Simulation summary

PBE0-D3(BJ) on r2SCAN+rVV10 geometries predicts that one CH4 molecule in organosilica glass (SiCOH) with Si:CH3 = 3:1 (model composition Si30C10O55H30) (closest guest–host pair H···H at 2.02 Å, in one cell's bottleneck centred 1.74 Å from the nearest atom of the glass without the guest) (remark: not checked against measurements; the glass is a bond-switching model) has an energy barrier for permeation from the gas phase to the highest saddle point on the most favourable path through the glass of 0.06 eV and a diffusion activation energy E_D (maximum along the most favourable pathway through the glass, measured from the most stable site) of 0.35 eV.
HSE06 + Boltzmann transport with a constant mean free path predicts that Nb2B3 (space group Cmcm, #63) (r2SCAN-relaxed structure, c < a < b) (remark: not checked against measurements) has a [ρ(B) − ρ(0)]/ρ(0) (orbital, B ⊥ J, mean of three axes, Bλ = 100 T nm) of 2.0 %, a [ρ(B) − ρ(0)]/ρ(0) (orbital, B ⊥ J, mean of three axes, Bλ = 1000 T nm) of 49 %, an orbital Δρ_∥/ρ_0 averaged over three axes at Bℓ = 100 T·nm of 0.95 % and an orbital Δρ_∥/ρ_0 averaged over three axes at Bℓ = 1000 T·nm of 18 %.
transition-state theory on HSE06-D3(BJ)//r2SCAN+rVV10 gives the reaction Mo(NtBu)2(NMe2)2 → Mo(NtBu)2(NMe2)* + NMe2* (Mo(NtBu)2(NMe2)2 = bis(tert-butylimido)bis(dimethylamido)molybdenum) on amorphous MoO3 surface bearing 4.1 OH groups per square nanometer, a model of the native oxide on Mo metal (1.46 nm² periodic slab, gas held at 10 Pa) (remark: r2SCAN+rVV10 missed its lab check on sticking probabilities; an electron probably moves on adsorption; from a constrained structure, not a true saddle; one patch of a glass that a learned potential made; the adsorbed molecule is an ion; with estimated vibrations) a log10 of the forward rate constant from the adsorbed state (s⁻¹) at 250 °C of -1.6.
rev-vdW-DF2//r2SCAN+rVV10 gives N2O adsorbed on Si(100)-(2×1), with one F on each dimer atom (coverage 0.85 per nm², reacted: split into N2 (unbound) and O (on Si), 1 N-O bond opened) (remark: not checked against measurements; other products may be lower) a reaction energy for chemisorption from the gas, with reaction at the surface (negative = exothermic) of -4.89 eV.
optB88-vdW//rev-vdW-DF2 gives SiC adsorbed on Ir(111) (remark: the same calculation in rev-vdW-DF2 missed its lab check) an energy of formation from CH4(g), SiH4(g) and H2(g) of 0.54 eV.
r2SCAN + T-matrix and Boltzmann transport predicts that Fe on Si's site in 3C-SiC (space group F-43m) (charge -1, 5 unpaired electrons, no free-carrier scattering, 1e20 defects/cm³) (remark: this method missed its lab check on dopants that give free carriers; the defect's scattering is probably a little low; leaves out scattering by the defect's spin or reorientation) has an average phonon-defect scattering rate at 2 THz of 0.14 ns⁻¹, an average phonon-defect scattering rate at 3 THz of 0.97 ns⁻¹, an average phonon-defect scattering rate at 4 THz of 5.1 ns⁻¹, an average phonon-defect scattering rate at 6 THz of 190 ns⁻¹, an average phonon-defect scattering rate at 8 THz of 110 ns⁻¹ and an average phonon-defect scattering rate at 12 THz of 76 ns⁻¹.
detailed balance with unit sticking on optB88-vdW//rev-vdW-DF2 gives the Mo2N(001) slab (β phase, Mo/N termination) with CH4 adsorbed (remark: the same calculation in rev-vdW-DF2 missed its lab check on binding energies) a log10 of the rate constant for desorption in s⁻¹ at 200 °C of 11.2, a log10 of the rate constant for desorption in s⁻¹ at 300 °C of 11.5 and a log10 of the rate constant for desorption in s⁻¹ at 400 °C of 11.7.
r2SCAN+rVV10 gives a 5-layer stack of WSe2 in AbA BaB AcA CbC BcB stacking (sites lettered from the bottom, anions in capitals) (remark: not checked against measurements) an interlayer binding energy per van der Waals gap of 22.21 meV Å⁻², an electrostatic potential offset between vacuum plateaus (top minus bottom) of -96.9 mV and an out-of-plane polarization P_2D (positive upward) of -0.858 pC/m.
LDA on r2SCAN+rVV10 geometries predicts that a free-standing (101) film of 8 cation layers cut from polar orthorhombic (Pca21) HfO2 (polar axis c, with 3 HCl taken up on each face per 36 Å² cell, faces named by its polarization as cut) (remark: not checked against measurements) has a parent-crystal ΔE vs. bulk monoclinic (P21/c) of 48.6 meV per cation.
PBEsol ΔSCF on r2SCAN+rVV10 geometries predicts that a surface Zn atom (bonded to 4 O; 1.3 Å below the adsorbate-free surface's top heavy atom) beside the adsorbed product of the step OH* + CF3COOH → O2CCF3* + H2O on hydroxylated wurtzite ZnO(0001), with 5.6 bridging OH per nm² (coverage 0.92 per nm²) (remark: its lab check passed, but had no case like this; the slab has an unscreened polarization field; the slab's own field lowers the top's lines by roughly 0.2 eV against the substrate's; its calibration, in a metal, may not carry over; the product may have lower forms) has a binding energy E_b of the zinc 2p3/2 level with respect to the vacuum level of the surface without adsorbates (calibrated to one measured line) of 1024.65 eV.
rev-vdW-DF2 predicts that the reaction Al(EtCp)Cl2* → AlCl2* + (EtCp)* on Al/Ir-terminated IrAl(110) (remark: this method puts whole depositions too far uphill) has a reaction energy at infinite separation of the adsorbed species of 0.03 eV.
RPBE-D3//r2SCAN+rVV10 predicts that acetic acid adsorbed on Si0.5Ge0.5(100), with OH on each dimer's Si and H on its Ge, on alternate sides of the row (coverage 0.82 per nm², reacted: 1 of its O on 1 Si, 1 of its C on 1 Ge, inserted into a surface bond, and in the surface 1 Ge-Si bond opened) (remark: not checked against measurements; one random arrangement of the alloy; other products may be lower) has a reaction energy for chemisorption from the gas, with reaction at the surface (negative = exothermic) of -0.61 eV.
LAK on r2SCAN geometries gives a Zn atom (bonded to 4 O at 1.90 to 2.01 Å) in amorphous In-Ga-Zn oxide (In:Ga:Zn = 2:2:1) (defect-free, quenched sample 2) (remark: such values missed their lab check; a learned potential made the glass) an electric quadrupole interaction constant C_Q(⁶⁷Zn) of 26.1 MHz.
PBE0-D3(BJ)/SMD//B3LYP-D4 with no outer waters gives the aqueous conversion of [Ba(NH3)(OH)(H2O)6]⁺ (distorted square antiprismatic, singlet) to [Ba(NH3)(OH)(H2O)5]⁺ (capped octahedral, singlet) (balanced with H2O(l)) (remark: not checked against measurements) a Gibbs energy change under standard-state conditions at 25 °C of 14.0 kJ/mol.
r2SCAN+rVV10 gives the 180° polarization domain wall on (31-40) in wurtzite-structure ZnS (IDB* structure, kink-kink separation 3.5 cells, kink-mediated wall motion using the existing kinks, ε_biax = +2% (⊥ polar axis)) an average bond length of Zn in the domain interior of 2.348 angstrom, an average bond length of Zn at the domain wall of 2.348 angstrom and an avg. Zn bond length, DW migration TS of 2.345 angstrom.
ωB97X-D3(BJ) predicts that gaseous TaBr⁺ (quartet, cation of: tantalum monobromide) has a zero-point energy E_ZP of 0.020 eV and a harmonic frequency ω_e of 324 cm^-1.
r2SCAN gives a Zn atom (bonded to 4 O at 1.85 to 2.38 Å) in amorphous In-Ga-Zn-O (In:Ga:Zn = 1:1:2) (pristine, quenched model 5) (remark: such values missed their lab check; a learned potential made the glass) an electric quadrupole interaction constant C_Q(⁶⁷Zn) of -40.2 MHz and an EFG asymmetry parameter η of 0.87.
RPBE predicts that BaHg (space group Pm-3m, #221) has a lattice constant a of 4.296 angstrom. Experimentally, BaHg (Pm-3m) has a = 4.133 Å (CsCl type).
r2SCAN ΔSCF on r2SCAN+rVV10 geometries predicts that a surface N atom (bonded to H and Si, and to O of the adsorbate; 0.5 Å below the adsorbate-free surface's top heavy atom) beside reacted O2 (split into O (on N) and O (on Si)) on amorphous Si3N4 bearing 4.3 NH2 groups and 4.3 NH groups per square nanometer (θ = 0.86 nm⁻²) (remark: its lab check passed, but had no case like this; one small patch, and a learned potential made the glass; the surface is metastable, as it has a lower form; other products may be lower; less sure, as electrons probably drifted into a level that the hole pulls down) has a binding energy E_b of the nitrogen 1s level with respect to the vacuum level of the surface without adsorbates (calibrated to one measured line) of 403.55 eV, an E_B(N 1s) − E_B(substrate N 1s) of 2.53 eV and a final-state contribution to the N 1s core-level shift relative to the substrate peak of 0.33 eV.
PBEsol + Landauer transport gives Mn impurity at the hcp Ru (11-23)[1-100] symmetric tilt GB (dopant on Ru site, 1.21 dopant atoms/nm²) (remark: the same calculation in r2SCAN missed its lab check on pure metals' clean boundaries; what a magnetic solute adds depends strongly on the functional; may not be converged) an impurity-induced excess boundary resistance (resistance × area) of 0.001 fΩ m², a resistance-area product of 0.649 fΩ m², a mean electron reflection probability of 52.9 % and a Landauer conductance per unit area of 0.8151 ×10¹⁵ S/m².
HISS gives interstitial H near the interface of SiO2 with the polar 4H-SiC faces, (0001) and (000-1) (2.0 Å into the amorphous SiO2 from interface 2, the C face, (000-1), of 4H-SiC against SiO2, bonded to 1 O at charge +1, bonded to 1 C at charge -1) (remark: one site in one model; shallow levels aren't counted; the H stays a proton, with its electrons on the stack's own atoms; its depth differs with its charge) a most stable defect charge state at the valence-band edge of 4H-SiC of 1 e and a stable charge q for a Fermi energy at the 4H-SiC conduction-band edge of -1 e.
HSE06 ΔSCF on r2SCAN geometries gives an O atom (neighbours In at 2.10 Å (which has 5 O), In at 2.14 Å (6 O), In at 2.15 Å (6 O); 2.76 Å from the defect) at an O vacancy holding one H (charge +1; as H on metal; the missing O was bonded to 2 In and 1 Ga; nearest metals Ga at 1.9 Å, In at 2.0 Å, In at 2.4 Å, Ga at 3.3 Å and Zn at 3.4 Å) in InGaZnO4 quenched into the amorphous state at 3 K ps⁻¹ (remark: not checked against measurements; a learned potential made the glass; without the cell's charged background, about 0.2 eV higher per unit of positive charge) an O 1s binding energy relative to the average for oxygen in the defect-free film of -0.44 eV.
PBEsol predicts that the band of the O-H stretch of weakly hydrogen-bonded OH bonded to Si (2 modes per cell) at the reacting site before the step O-H* + SiPh(OMe)3 → O-SiPh(OMe)2* + MeOH on OH-terminated α-cristobalite SiO2(101) with 4.9 single Si-OH groups per nm² (lateral cell size 1.6 nm²) (remark: not checked against measurements) has an IR intensity per cell from the dynamic dipole normal to the surface of 29 km/mol.
scalar-relativistic PBE0 predicts that an isolated system of one neutral copper atom and one neutral germanium atom (most stable electronic state found, E = 0 for the dissociated atoms) (remark: not checked against measurements) has an energy relative to the separated atoms at R = 2 Å of -1.621 eV.
rev-vdW-DF2//r2SCAN+rVV10 predicts that the reaction MoOF4 → MoF4* + O* at a full inhibitor layer of bis(dimethylamino)dimethylsilane (bound by SiMe2(NMe2)2 → SiC4H12N* + C2H6N*; 1.3 per nm²), less one molecule per cell, on clean tungsten (110) surface (lateral cell area: 1.48 nm²) (remark: not checked against measurements) has a ΔE_TS (vs. separated reactants) of -3.93 eV, a change in transition-state energy on inhibition, inhibited minus uninhibited, most favourable site on each surface of -0.34 eV and a reaction energy before product desorption, relative to the separated reactants of -4.69 eV.
CCSD(T)//ωB97X-D3(BJ) predicts that the gas-phase dissociation MnH2 → MnH + H (remark: not checked against measurements; a ground state's spin is unsure) has a 0 K bond dissociation energy of 2.99 eV.
r2SCAN predicts that Ge-doped t-Hf0.5Zr0.5O2 (P42/nmc, 6.25% Ge on cation sites) (-2% biaxial strain relative to the polar phase's (111) plane, lowest-energy orientation for this phase, one Hf15Zr15Ge2O64 SQS cell) (remark: not checked against measurements; the tetragonal cell is distorted, and is tetragonal only on average) has a mean optical dielectric constant of 4.81.
r2SCAN predicts that ThCr2Si2-type SrCo2Si2 (space group I4/mmm, #139) has a lattice constant a of 3.904 angstrom and a c lattice constant of 10.853 angstrom. When it is measured, a = 3.974 Å (powder X-ray diffraction).
r2SCAN+rVV10//rev-vdW-DF2 predicts that CHNH(a) → CNH(a) + H(a) on the Si-terminated (111) face of CoSi2 (remark: the same calculation in rev-vdW-DF2 missed its lab check; the barrier may be too low, as DFT didn't follow the whole path) has a reaction barrier measured from the adsorbed reactant of 1.42 eV.
transition-state theory on ωB97M-V//r2SCAN+rVV10 gives the reaction MoO2Cl* + H2 → MoHOCl(OH)* on AlN(0001) surface (3/4 ML NH2 + 1/4 ML NH3 atop Al) bearing N-MoO2Cl* formed from N-H* and MoO2Cl2 with release of HCl (1.00 nm² periodic slab, gas held at 10 Pa) (remark: not checked against measurements; the polar slab has an unscreened field; the precursor's own reaction is doubtful; the product can fall back, so it assumes a further step that takes 1 s; the reference surface relaxed to a lower form; with estimated vibrations) a lg(r_net / s⁻¹) per site, competing pathways excluded, T = 150 °C of -20.1, a lg(r_net / s⁻¹) per site, competing pathways excluded, T = 250 °C of -18.6, a lg(r_net / s⁻¹) per site, competing pathways excluded, T = 350 °C of -17.6 and a lg(r_net / s⁻¹) per site, competing pathways excluded, T = 450 °C of -16.9.
r2SCAN+rVV10 gives W(CO)6 adsorbed on a full inhibitor layer of (dimethylamino)trimethylsilane (bound by SiMe3(NMe2) + H* → SiC3H9* + C2H7N; 2.7 per nm²) on a-Al2O3 with an OH site density of 7.2 sites/nm² (lateral cell area: 1.11 nm²) (remark: not checked against measurements; one patch of a glass that a learned potential made; the slab has a lower form) a non-dissociative adsorption energy (negative if bound) of -0.63 eV.
binary-encounter-Bethe (BEB) theory on Hartree-Fock orbitals with an ωB97M-V threshold predicts that gaseous PbMe4 (name: tetramethyllead) (remark: not checked against measurements; too low, as an outer core shell is left out) has a rate coefficient for ionization by electron impact (Maxwell–Boltzmann distribution, k_BT_e = 2 eV) of 7.8e-16 m³/s, a rate coefficient for ionization by electron impact (Maxwell–Boltzmann distribution, k_BT_e = 3 eV) of 5.1e-15 m³/s, a rate coefficient for ionization by electron impact (Maxwell–Boltzmann distribution, k_BT_e = 5 eV) of 2.8e-14 m³/s and a rate coefficient for ionization by electron impact (Maxwell–Boltzmann distribution, k_BT_e = 10 eV) of 1.3e-13 m³/s.